{"compound": "CuGaSSe", "space_group": "Cc", "system": "neutral S(Se), biaxial ε_∥ = +0.75% on (001) ≡ {001}_tet, 32 atoms/cell, μ_i from the pure elements", "method": "SevenNet-l3i5 (machine-learned potential)", "formation energy [eV]": -0.1}
{"compound": "ordered MgGe0.5Si0.5N2", "space_group": "Pc", "method": "RPBE+D3", "hole mass (harmonic mean over directions) [m_e]": 1.711}
{"compound": "delafossite PdCoO2", "space_group": "R-3m", "method": "MACE-MPA-0 (machine-learned potential)", "volume [Å³/atom]": 11}
{"compound": "ordered Cd0.5Hg0.5Te", "space_group": "Cm", "method": "GGA-PBEsol", "volume [Å³/atom]": 34}
{"compound": "WSe2", "system": "neutral V(W) in a sheet, in the tungsten-rich limit, using a cell of 36 atoms", "method": "MACE-MPA-0 (machine-learned potential)", "formation energy [eV]": 2.8}
{"compound": "ordered Hg0.5Zn0.5Se", "space_group": "P3m1", "method": "GGA-PBE", "remark": "doubtful: it includes the strain energy of another functional's geometry", "formation energy [eV/atom]": -0.4}
{"compound": "BaNbS3", "space_group": "P63/mmc", "method": "r²SCAN", "density [g/cm³]": 4.579, "mean distance to the nearest neighbour [Å]": 2.684, "lattice constant a [Å]": 6.918, "lattice constant c [Å]": 5.711, "mean distance from Nb to its 6 nearest neighbours [Å]": 2.490}
{"compound": "IrPd3(0 1 0)", "space_group": "P2_1/m", "system": "thickness t = 7.7 Å", "method": "LDA", "remark": "doubtful: it includes the strain energy of another functional's geometry", "surface energy [J/m2]": 2.5}
{"compound": "YAl3O6", "space_group": "R3", "system": "neutral V(Al) (site 2 of 3), vs. pure elements, 40 atoms/cell", "method": "revPBE", "remark": "doubtful: it includes the strain energy of another functional's geometry", "formation energy [eV]": 10.7}
{"compound": "ordered GaTe0.125Se0.375S0.5", "system": "2D form", "method": "GGA-PBEsol", "formation energy [eV/atom]": -0.6}
{"compound": "wurtzite BP(10-10)", "system": "thickness t = 5.5 Å", "method": "GGA-PBEsol", "mean distance to the nearest neighbour [Å]": 1.876, "distance between the film's outermost nuclei [Å]": 3.739, "shortest distance between two atoms [Å]": 1.837}
{"compound": "CsCl-type CoAl(1 1 0)", "system": "thickness t = 12.0 Å", "method": "MEAM (force field)", "surface energy [J/m2]": 1.8}
{"compound": "Sc3In2AlN6", "space_group": "P2/m", "method": "r²SCAN", "density [g/cm³]": 5.789, "mean distance to the nearest neighbour [Å]": 2.205, "lattice constant a [Å]": 5.525, "lattice constant b [Å]": 3.166, "lattice constant c [Å]": 7.799, "β of the conventional cell [°]": 90.30}
{"compound": "Sr3ZrNb2O9", "space_group": "P-3m1", "method": "r²SCAN", "remark": "doubtful: the cell and its end members may not have kept one structure", "energy of mixing from SrNbO3 and SrZrO3 in the Pm-3m structure [meV/atom]": 12.27}
{"compound": "1T-NbSe2", "system": "2D form, number of layers: 1", "method": "LDA", "remark": "doubtful: it includes the strain energy of another functional's geometry", "formation energy [eV/atom]": -0.8}
{"compound": "Ga2NP(11-20)", "space_group": "P3m1", "system": "thickness t = 7.1 Å", "method": "MACE-MPA-0 (machine-learned potential)", "surface energy [J/m2]": 0.4}
{"compound": "ordered Hf0.8Zr0.2N", "space_group": "Cm", "system": "neutral V(Hf) (site 1 of 4), vs. pure elements, 30 atoms/cell", "method": "GGA-PBEsol", "formation energy [eV]": 3.3}
{"compound": "Si2N2O", "space_group": "Cmc21", "system": "neutral O vacancy, 40-atom cell, from the pure elements", "method": "LDA", "remark": "doubtful: it includes the strain energy of another functional's geometry", "formation energy [eV]": 6.0}
{"compound": "ScGa3O6", "space_group": "R3", "method": "LDA", "remark": "doubtful: it includes the strain energy of another functional's geometry", "formation energy [eV/atom]": -2.5}
{"compound": "Ga2TeSe", "space_group": "R3m", "system": "sheet, 3 layers", "method": "r2SCAN+D3(BJ)", "calculated smallest direct gap [eV]": 1.012, "experiment": "GaTe0.5Se0.5 (alloy, monoclinic, C2/m): band gap 1.8 eV (nanostructure, photoluminescence)"}
{"compound": "Sn3PbSe4", "space_group": "Pm-3m", "method": "LDA", "remark": "doubtful: it includes the strain energy of another functional's geometry", "energy of mixing from PbSe and SnSe in the Fm-3m structure [meV/atom]": 2.371}
{"compound": "SiO2", "space_group": "R32", "system": "Al substituting for Si, 1 in 9", "method": "PET-OMat-S (machine-learned potential)", "substitution energy [eV]": 2.0}
{"compound": "Ba2MgB6O12", "space_group": "R-3", "system": "K substituting for Ba, 1 in 4", "method": "GGA-PBE", "net spin moment of the cell [μB]": 0.996, "largest spin moment on one atom [μB]": 0.131}
{"compound": "4H-SiC(10-10)", "system": "5.3 Å thick hydrogen-passivated film", "method": "GGA-PBEsol", "calculated band gap [eV]": 3.0, "experiment": "bulk SiC (4H, P63mc): band gap 3.26 eV (indirect)"}
{"compound": "AgPt3Au2(1 0 0)", "space_group": "C2", "system": "thickness t = 4.6 Å", "method": "r²SCAN", "mean distance to the nearest neighbour [Å]": 2.739, "distance between the film's outermost nuclei [Å]": 2.850, "shortest distance between two atoms [Å]": 2.644}
{"compound": "ordered Sc0.25In0.5Al0.25N", "space_group": "Pmmm", "method": "MACE-MPA-0 (machine-learned potential)", "volume [Å³/atom]": 12}
{"compound": "SnC2Si9", "space_group": "Cm", "method": "r²SCAN", "density [g/cm³]": 3.257, "mean distance to the nearest neighbour [Å]": 2.102, "lattice constant a [Å]": 15.83, "lattice constant b [Å]": 3.411, "lattice constant c [Å]": 7.977, "β of the conventional cell [°]": 110.6}
{"compound": "ordered Zr0.5Ti0.5C", "space_group": "R-3m", "system": "W(Ti), with 14.3% tungsten", "method": "r²SCAN", "lattice constant a [Å]": 3.204, "lattice constant c [Å]": 15.67, "mean distance from the doped site to its 6 nearest neighbours [Å]": 2.194, "change in volume per atom [%]": -0.321}
{"compound": "Ge3C", "space_group": "P-6m2", "system": "neutral V(C), 32-atom host supercell", "method": "GFN1-xTB (tight binding)", "density of states within about 0.4 eV of the Fermi level [states/eV per atom]": 0.362}
{"compound": "MgSiO3", "space_group": "R32", "method": "MACE-MPA-0 (machine-learned potential)", "bulk modulus [GPa]": 205, "experiment": "MgSiO3 (orthorhombic perovskite, Pnma): bulk modulus 259.5 GPa (powder, 300 K, third-order Birch-Murnaghan equation of state)"}
{"compound": "Bi4Sb2S9", "system": "2D form", "method": "r²SCAN", "electron affinity [eV]": 5.1}
{"compound": "IrCuAl4", "space_group": "R-3m", "system": "Fe substituting for Ir, 1 in 4", "method": "GGA-PBEsol", "density of states within about 0.4 eV of the Fermi level [states/eV per atom]": 0.411}